Calculated properties

Sr2AuSb (P4/mmm)
functional: vdW-DF3-opt2
K0: 42 GPa

BeZn2Se2Te (P3m1)
functional: MS2
formation energy: -0.61 eV per atom

CsBiSTe (R3m)
functional: DFT-r2SCAN
electron effective mass m*: 0.19 m₀

Ga5N2As2Sb (R3m)
functional: DFT-r2SCAN
formation energy: -0.07 eV per atom

CrFeF6 (R-3)
functional: DFT-PBEsol
remark: not the ground state
net spin moment: 0.98 μB/atom

Sn3STe3Se2 (P1)
functional: DFT (LDA)
electronic density of states near the Fermi level (within about 0.2 eV): 0.445 states/eV per atom

Ba2Cu3AgO4 (C2/m)
functional: DFT-r2SCAN
remark: without LO-TO splitting
top zone-centre optical mode: 622 cm⁻¹

Sr3YO (Pm-3m)
functional: DFT (LDA)
K0: 36 GPa

Ni5ZnSe (P4/mmm)
functional: DFT-PBEsol
formation energy: -0.15 eV per atom

Ca4In (I4/m)
functional: DFT (LDA)
formation energy: -0.24 eV per atom

CdSbP (C2), under uniaxial strain of +1.5% in the [100] direction
functional: MACE-MPA-0 (machine-learned potential)
energy relative to the unstrained structure: 0.572 meV atom⁻¹
uniaxial stress (tension positive): 0.435 GPa

AgAuICl (Cm)
functional: G0W0+BSE
BSE refractive index at 589 nm: 2.198

Zn3Al2S5Se (R3), ε_biax = -1% in the (0001) plane
functional: MACE-MPA-0 (machine-learned potential)
energy relative to the unstrained structure: 1.424 meV atom⁻¹
direction-averaged in-plane stress σip (positive for tension): -1.058 GPa

In5AlN3P3 (P3m1), +5.4% [0001]/[1-100] shear strain
functional: DFT-r2SCAN
lowest zone-centre optic mode frequency (negative when imaginary): 35.30 cm⁻¹

Zr2SSe2Te (P3m1), with the lattice vectors of Sn2SSe2Te
functional: rVV10
lowest zone-centre optic mode frequency (negative when imaginary): 23.48 cm⁻¹

TaWIr6 (P-6m2)
functional: PET-OMat-S (machine-learned potential)
elastic constant C44: 158.4 GPa
Poisson's ratio (Hill): 0.261
polycrystalline longitudinal sound velocity: 5.226 km s⁻¹
isotropic aggregate VS: 2.974 km s⁻¹
ΘD (elastic): 400.0 K

TaWTi (Amm2), with the lattice vectors of TaWMo
functional: DFT-HSE06
electronic density of states near the Fermi level (within about 0.2 eV): 0.803 states/eV per atom

Ca2BrF3 (Pn-3m)
functional: DFT-PBEsol
formation energy: -3.14 eV per atom

Cu2Sb-type MnGeAl
functional: MACE-MPA-0 (machine-learned potential)
atomic volume: 14.7 A^3/atom
experimental value: volume 15.15 Å³/atom (diffraction)

ZrCu5P (P4/mmm), with the lattice vectors of ZrIr5P
functional: DFT-HSE06
calculated Eg: 0.00 eV

BaCdIn3 (I-4m2), under uniaxial strain of -2% in the [100] direction
functional: DFT-HSE06
calculated Eg: 0.00 eV

Pt3Al (Pm-3m), ε_biax = +1.6% in the (110) plane
functional: MEAM (force field)
energy relative to the unstrained structure: 8.056 meV atom⁻¹
direction-averaged in-plane stress σip (positive for tension): 5.510 GPa

AgAlSiTe2Se2 (C2)
functional: DFT-PBEsol
K0: 36 GPa

SrZn5 (P6/mmm), with the lattice vectors of SrPt5
functional: DFT-HSE06
lowest zone-centre optic mode frequency (negative when imaginary): 88.70 cm⁻¹

WNbCN (Pmma)
functional: AM05
electronic density of states near the Fermi level (within about 0.2 eV): 0.242 states/eV per atom

MoRu3 (I4/mmm)
functional: r2SCAN+SOC
atomic volume: 14.0 A^3/atom

CrNiF6 (R-3)
functional: DFT-HSE06
formation energy: -2.56 eV per atom

Al7As4Sb3 (R3m), on the lattice of Al7P4Sb3
functional: DFT-r2SCAN
remark: without LO-TO splitting
top zone-centre optical mode: 404 cm⁻¹

CsRbHOBr (Cm)
functional: DFT-PBEsol
remark: doubtful
harmonic average of the effective mass of holes over crystal directions: 2.504 m₀

V2MnOs2 (I4mm)
functional: DFT-HSE06
atomic volume: 12.9 A^3/atom

ordered ZnSe0.5Te0.5 (I-42d)
functional: DFT-r2SCAN
formation energy: -0.69 eV per atom

In2AlBN4 (I-4), +2% uniaxial strain along [110]
functional: PBEsol on HSE06 bands + spin-orbit coupling
isotropically averaged electron mobility μe at 300 K: 567.7 cm² V⁻¹ s⁻¹
electron mobility μe in the loading direction at T = 300 K: 644.0 cm² V⁻¹ s⁻¹
mean transverse electron mobility (⊥ to the loading axis, 300 K): 529.5 cm² V⁻¹ s⁻¹
μh (300 K, directional average): 43.01 cm² V⁻¹ s⁻¹
longitudinal hole mobility μh (along the stress, T = 300 K): 48.26 cm² V⁻¹ s⁻¹
average μh normal to the stress axis at 300 K: 40.39 cm² V⁻¹ s⁻¹